Calculated properties

* Cu8Al3 in C2/m: r²SCAN energy of formation -0.20 eV per atom
* In3Ga2PAs4 in Cm: optPBE-vdW (remark: doubtful: it includes the strain energy of another functional's geometry) energy of formation -0.25 eV per atom
* Cu2SiSe3 in Cmc21: PET-OMAD-S (machine-learned potential) energy of formation -0.27 eV per atom
* La2Cu3Ga6 in P-62m: HSE06 (remark: doubtful: it includes the strain energy of another functional's geometry) energy of formation -0.47 eV per atom
* In5Ga2PSb6 in R3m: HSE06 energy of formation -0.22 eV per atom
* ZrTiGe in Ima2: MS2 (remark: doubtful: it includes the strain energy of another functional's geometry) energy of formation -0.70 eV per atom
* YSc2In2N5 in C2/m: r²SCAN energy of formation -1.24 eV per atom
* Cu2ZnSnS4 in Pmc2_1: PBEsol energy of formation -0.45 eV per atom [experiment: Cu2ZnSnS4 (I-4): formation enthalpy = -467.6 kJ/mol, or -0.6058 eV/atom]